Simulation summary

With r2SCAN, we obtain for Ga4P4SZn (R3m, No. 160) a volume of 20.2 Å³ per atom. Calculations on BaZrO3 (barium zirconium oxide) (Imma, No. 74) with r2SCAN yield a volume of 14.9 Å³ per atom. As measured, BaZrO3 (Pm-3m) has a volume of 14.73 Å³/atom (diffraction). Calculations on NNi2Si2Sr (I4/mmm, No. 139) (+2% uniaxial strain along [100]) with r2SCAN yield a volume of 14.6 Å³ per atom. Calculations on In3Ir2Mg3Rh (P-62m, No. 189) with SevenNet-l3i5 (machine-learned potential) yield a volume of 17.8 Å³ per atom. Calculations on AuB4 (R-3m, No. 166) with r2SCAN yield a volume of 8.8 Å³ per atom. With r2SCAN, we obtain for AsBe2PSr (I4mm, No. 107) a volume of 17.7 Å³ per atom. With HSE06, we obtain for CGe6Si (P3m1, No. 156) a volume of 19.8 Å³ per atom. Calculations on CuLa2Sr (P4mm, No. 99) with PBEsol yield a volume of 30.9 Å³ per atom. With LDA, we obtain for SrSnO3 (Cmcm) a volume of 12.7 Å³ per atom. In the lab, SrSnO3 (Pnma) shows a volume of 13.07 Å³/atom (diffraction). With AM05, we obtain for AgMg3Ru2 (P4/mmm, No. 123) a volume of 15.9 Å³ per atom. Calculations on As3CdCsZn3 (Pmm2, No. 25) with r2SCAN yield a volume of 24.6 Å³ per atom. With r2SCAN, we obtain for SnSe2 (stannic selenide) (Fdd2, No. 43) a volume of 35.9 Å³ per atom. Experimentally, SnSe2 (P-3m1) has a volume of 25.64 Å³/atom (diffraction). Calculations on Fe2RuAl3 (P4/mmm) with PBEsol yield a volume of 12.1 Å³ per atom. Calculations on Sc2Pt3Zn (P-3m1) with HSE06 yield a volume of 16.6 Å³ per atom. Calculations on BiKSe2 (R3m, No. 160) (at 3 GPa) with rev-vdW-DF2 yield a volume of 28.4 Å³ per atom. As measured, BiKSe2 (R-3m) at ambient pressure has a volume of 30.22 Å³/atom (298 K, diffraction). With r2SCAN, we obtain for CaCsCuSe2 (Cmme, No. 67) a volume of 33.6 Å³ per atom. With r2SCAN, we obtain for S2SeSnZn2 (P3m1, No. 156) a volume of 25.8 Å³ per atom. With SevenNet-l3i5 (machine-learned potential), we obtain for AuNi5Sn2 (I4/mmm, No. 139) a volume of 14.1 Å³ per atom. Calculations on ZnS (zinc monosulfide) (P3m1, No. 156) (-1.5% biaxial strain in the (10-10) plane) with PET-OMAD-S+D3(BJ) (machine-learned potential) yield a volume of 18.4 Å³ per atom. When unstrained ZnS (4-layer polytype, P63mc) is measured, the volume is 19.81 Å³/atom (diffraction). Calculations on HfZn3 (Pm-3m, No. 221) with PBEsol yield a volume of 15.7 Å³ per atom. With HSE06, we obtain for Cu2Ge2La (I4/mmm, No. 139) a volume of 18.2 Å³ per atom. With optB88-vdW, we obtain for CdInGaSe2Te2 (C2) a volume of 31.6 Å³ per atom. With r2SCAN, we obtain for Li6PO5F (F-43m) a volume of 10.2 Å³ per atom. With GFN1-xTB (tight binding), we obtain for 3R-WS2 (R3m) (-2.4% uniaxial strain along [1-100]) (remark: doubtful: it relaxed to a cell whose proportions differ from the given one's by over 8%) a volume of 16.7 Å³ per atom. In the lab, unstrained WS2 (R3m) shows a volume of 17.74 Å³/atom (diffraction). Calculations on CsCl-type MnNi (+4.5% uniaxial strain along [111]) with r2SCAN+rVV10 yield a volume of 12.7 Å³ per atom. As measured, unstrained MnNi (Pm-3m) has a volume of 13.23 Å³/atom (diffraction). Calculations on Mg2SiO4 (Cmc21) (at 10 GPa) with PET-MAD-S 1.6 (machine-learned potential) yield a volume of 8.3 Å³ per atom. In experiments on Mg2SiO4 (Pnma) at ambient pressure, the volume is 10.36 Å³/atom (295 K, diffraction). With MACE-MPA-0 (machine-learned potential), we obtain for AlAuBa2 (Amm2, No. 38) a volume of 35.8 Å³ per atom. Calculations on ordered TaCuSiAs0.5P0.5 (P4mm, No. 99) with r2SCAN yield a volume of 14.5 Å³ per atom. With PBEsol, we obtain for PdCu (R-3m) a volume of 13.1 Å³ per atom. As measured, PdCu (Pm-3m) has a volume of 13.34 Å³/atom (diffraction). Calculations on Sc3AsS2Se4 (Cm) with LDA yield a volume of 21.3 Å³ per atom. Calculations on InMg2Zr (P4/mmm, No. 123) with SOGGA11 yield a volume of 22.7 Å³ per atom. Calculations on wurtzite GaN (P63mc) (-1.2% uniaxial strain along [11-20]) with PBEsol yield a volume of 11.3 Å³ per atom. Experimentally, unstrained GaN (P63mc) has a volume of 11.52 Å³/atom (diffraction).